Calculated properties

With PET-OMAD-S (machine-learned potential), we obtain for the tetragonal Cd₃SSe₂(100) surface (space group I4̄m2) (4.3 Å film) a specific surface energy of 0.31 J/m².
With LDA, we obtain for the rhombohedral AlAsBBi(112̄0) surface (space group R3m) (5.9 Å film) an electron affinity (EA) of 4.58 eV.
With PBE, we obtain for the neutral Sn_S defect in rhombohedral Ge₂SSe₃Sn₂ (space group R3m) (32-atom cell) a mean radial displacement of the defect's first coordination shell (positive outward) of 0.028 angstrom and a displacement d_max of the most displaced host atom of 0.192 angstrom.
With PBEsol+D3, we obtain for Cs5AgSeS2 (space group Cm) an electron band mass of 0.32 m_0.
Calculations on the Hf_V defect in orthorhombic Si₂TiV (space group Cmmm) (1 in 8) with r²SCAN yield a cell parameter a of 3.508 angstrom, a unit-cell edge length b of 4.271 angstrom, a unit cell dimension c of 7.441 angstrom, an average nearest-neighbor distance at the 12-coordinate dopant site of 2.783 angstrom and an atomic volume change ΔΩ/Ω_0 of 2.485 %.
With PBEsol, we obtain for a neutral Ti vacancy in Ti2SiGe (space group C2/m) (28-atom cell) an electronic density of states near the Fermi level (within about 0.4 eV) of 0.669 states/eV per atom.
With PBEsol, we obtain for the Heusler Co₂SnTi(110) surface (space group Fm3̄m) (4.2 Å film) an electronic density of states near the Fermi level (within about 0.2 eV) of 1.043 states/eV per atom and a largest local spin magnetic moment μ_spin of 0.000 Bohr magnetons.
With PBE+D3, we obtain for a two-dimensional crystal of 4H-GaSe (3 layers) an electron affinity (EA) of 3.93 eV. When GaSe (phase not stated) is measured, the electron affinity is 3.35 eV.
With PBE, we obtain for a film with its surfaces parallel to the (100) planes of ReSi₄V (about 8 Å thick ({001} on the underlying tetragonal axes), with Ge for the outermost Si) an electronic density of states near the Fermi level (within about 0.2 eV) of 0.753 states/eV per atom.
Calculations on CoNi3Si8 (space group Cmmm) with PBEsol yield a cell parameter a of 7.568 angstrom, a unit-cell edge length b of 10.70 angstrom and a unit cell dimension c of 3.789 angstrom.
With r²SCAN, we obtain for a neutral Ga-on-As antisite in CuPt-ordered Ga2PAs (space group R3m) (28-atom cell) a mean radial displacement of the defect's first coordination shell (positive outward) of -0.011 angstrom and a displacement d_max of the most displaced host atom of 0.074 angstrom.
With PBE, we obtain for the P_O defect (site 3 of 3) in monoclinic O₆Si₂Ti (space group C2) (1 in 24) a cell parameter a of 9.549 angstrom, a unit-cell edge length b of 5.098 angstrom, a unit cell dimension c of 5.836 angstrom, an average nearest-neighbor distance at the 2-coordinate dopant site of 2.313 angstrom and an atomic volume change ΔΩ/Ω_0 of 2.952 %.
With PBE, we obtain for monoclinic Co₄RuSi₁₀ (space group C2/m) a cell parameter a of 6.694 angstrom, a unit-cell edge length b of 19.05 angstrom and a unit cell dimension c of 3.799 angstrom.
Calculations on Mg3MnTe4 (space group P-4m2) with LDA yield a largest local spin magnetic moment μ_spin of 3.824 Bohr magnetons.
Calculations on monoclinic C₅Ge₃Si₇Sn (space group Cm) with LDA (remark: doubtful: the cell and its end members may not have kept one structure) yield a mixing enthalpy with respect to I4̄m2 SnSi₇Ge₈ and I4̄m2 SnSi₇C₈ of 417.2 meV/atom.
With r²SCAN, we obtain for monoclinic CoGeNiSi (space group P2₁/m) a cell volume per atom of 12.5 Å^3/atom.
Calculations on wurtzite MgSe (space group P6₃mc) with HSE06@PBE yield a computed bandgap energy of 3.57 eV. Experimentally, MgSe (zinc blende, F-43m) has a band gap of 4.05 eV (300 K).
With PBE, we obtain for orthorhombic Ni₂RuSi₆ (space group Immm) a formation energy per atom of -0.38 eV per atom.
Calculations on tetragonal O₆Pb₂TiZr (space group I4mm) with B3LYP yield a computed largest eigenvalue gap in the neighborhood of the Fermi level of 3.873 eV and a computed energy gap between occupied and unoccupied states of 3.873 eV.
With r²SCAN+D4, we obtain for the chalcopyrite AgGaS₂(110) surface (space group I4̄2d) (6.1 Å film) an electron affinity (EA) of 3.79 eV.
Calculations on the monoclinic Al₄Ti(100) surface (space group C2/m) (7.2 Å film) with LDA yield a workfunction of 4.57 eV.
With LDA, we obtain for monoclinic Ge₂NiRu (space group P2₁) (remark: doubtful) an electronic density of states near the Fermi level (within about 0.2 eV) of 0.214 states/eV per atom.
With PET-OMAD-S+D3(BJ) (machine-learned potential), we obtain for the Sb_Ge defect in cubic C₃GeTi₄ (space group P4̄3m) (1 in 4) a substitutional energy of -0.11 eV.
Calculations on orthorhombic BTa₂ (space group Pbcn) with PET-OMat-S (machine-learned potential) yield a cell volume per atom of 14.9 Å^3/atom. As measured, BTa2 (I4/mcm) has a volume of 13.56 Å³/atom (diffraction).
Calculations on the trigonal ordered Ta₀.₅Nb₀.₅N(101̄0) surface (space group P3̄m1) (7.5 Å film) with WC (remark: doubtful: it includes the strain energy of another functional's geometry) yield a specific surface energy of 2.50 J/m².
With PBE, we obtain for the tetragonal BCo₂(101) surface (space group I4/mcm) (6.5 Å film) a workfunction of 4.66 eV.
Calculations on monoclinic N₂O₂WZr (space group Pc) with PBEsol yield an electron band mass of 0.73 m_0.
Calculations on monoclinic Cd₂MgO₆Zn₃ (space group Cm) with PBEsol yield an electron band mass of 0.12 m_0.
With PBE, we obtain for trigonal As₃Ga₂In (space group P3m1) a cell parameter a of 4.176 angstrom and a unit cell dimension c of 10.25 angstrom.
Calculations on the wurtzite AlN(101̄0) surface (13.5 Å film) with HSE06+D3(BJ) yield a computed lowest direct bandgap of 4.028 eV. When bulk AlN (wurtzite, P63mc) is measured, the band gap is 6.2 eV (298 K).
Calculations on the Sn_Si defect in cubic AsNiSi (space group F4̄3m) (1 in 8) with optB88-vdW yield an electronic density of states near the Fermi level (within about 0.4 eV) of 0.516 states/eV per atom.
Calculations on monoclinic Ag₃AuHg₄I₄Te₄ (space group Pm) with PBEsol (remark: doubtful) yield a harmonic mean of the directional hole effective masses of 0.341 m_0.